Computed values

Formula & Space group & Case & Functional & Remark & Result & measured \\
\hline
Al$_4$SnSiTe$_2$ & I$\bar{4}$ & +2% biaxial strain in the (001) plane, other dimensions held & HSE & - & calculated minimum direct energy gap 1.573 eV; strain energy per atom 7.940 meV/atom; average of the two in-plane principal stresses (tension taken as positive) 2.166 GPa & - \\
Re$_2$S$_2$SeTe & - & 2D sheet, on the lattice of W2S2SeTe & DFT-LDA & - & electronic density of states near the Fermi level (within about 0.2 eV) 0.387 states/eV per atom & - \\
CaAuP & I-4m2 & - & PET-OMat-S (machine-learned potential) & - & isotropic shear modulus μ (Hill approximation) 24.90 GPa; isotropic Young's modulus in the Voigt–Reuss–Hill (VRH) scheme 66.43 GPa; c$_{11}$ 90.94 GPa; c$_{12}$ 45.34 GPa; c$_{13}$ 52.10 GPa; c$_{33}$ 132.0 GPa & - \\
Sc$_5$OsPd$_4$ & P4/mmm & - & HISS & - & calculated bandgap energy 0.00 eV & - \\
CoCu11 & C2/m & +1.5% biaxial strain in the (010) plane & PBEsol+DMFT & - & maximum long-time d-shell magnetic moment in the paramagnetic phase 1.332 μ_B; largest equal-time local magnetic moment of any d shell 1.724 μ_B; quasiparticle mass enhancement 2.951 & - \\
SrB$_2$S$_4$ & I4/m & - & PET-MAD-S 1.6 (machine-learned potential) & - & isotropic shear modulus μ (Hill approximation) 14.44 GPa; isotropic Young's modulus in the Voigt–Reuss–Hill (VRH) scheme 38.02 GPa; total-energy difference E − E_R$\bar{3}$ 16.82 meV/atom; ν (Hill average) 0.316 & - \\
HfNiAl & P$\bar{6}$2m & -3.6% uniaxial strain along [1-100], other dimensions held & r²SCAN & doubtful & strain energy per atom 17.14 meV/atom & - \\
C$_{18}$H$_{14}$N$_2$O$_2$Te$_2$ & P2$_1$/c & - & optB88-vdW & - & calculated bandgap energy 1.66 eV & - \\
B4P3As & R3m & - & GFN1-xTB (tight binding) & - & c$_{44}$ 121.3 GPa; ν (Hill average) 0.175; Vickers hardness (empirical model) 20.18 GPa; polycrystalline P-wave velocity 9.734 km s⁻¹; shear sound speed (polycrystalline) 6.110 km s⁻¹; Debye temperature derived from elastic moduli 869.2 K & - \\
Mn$_4$N & Pm$\bar{3}$m & -1.6% uniaxial strain along [111] & r²SCAN & doubtful & V/N 12.5 Å³ per atom & unstrained Mn4N (Pm-3m): volume 11.57 Å³/atom (diffraction) \\
Li$_2$PbGeS$_3$Se & Cm & - & HSE & - & calculated minimum direct energy gap 2.995 eV; directionally averaged hole effective mass (harmonic mean) 0.478 m_e & - \\
Sc$_5$AsTe$_4$ & Immm & - & MACE-MPA-0 (machine-learned potential) & without LO-TO splitting & highest Γ-point phonon frequency 231 cm^-1 & - \\
Ag2TlSe2 & I4/mmm & - & AM05 & doubtful: it includes the strain energy of another functional's geometry & formation energy per atom -0.12 eV per atom & - \\
KAu2P & I-42d & - & GGA-PBEsol & - & directionally averaged hole effective mass (harmonic mean) 0.183 m_e; c$_{11}$ 39.95 GPa; c$_{12}$ 14.16 GPa; c$_{13}$ 40.55 GPa; c$_{33}$ 118.6 GPa & - \\
C$_6$FI$_2$N$_3$O$_6$ & C2 & -2% uniaxial strain along [001] & r²SCAN+D3(BJ) & - & V/N 16.1 Å³ per atom & - \\
CdHgS2 & P4/mmm & - & DFT-LDA & - & electronic density of states near the Fermi level (within about 0.2 eV) 0.273 states/eV per atom; mean magnitude of the group velocity on the Fermi surface 5.953 10⁵ m/s; isotropic shear modulus μ (Hill approximation) 36.43 GPa; isotropic Young's modulus in the Voigt–Reuss–Hill (VRH) scheme 96.60 GPa; c$_{11}$ 139.8 GPa; c$_{12}$ 79.01 GPa & - \\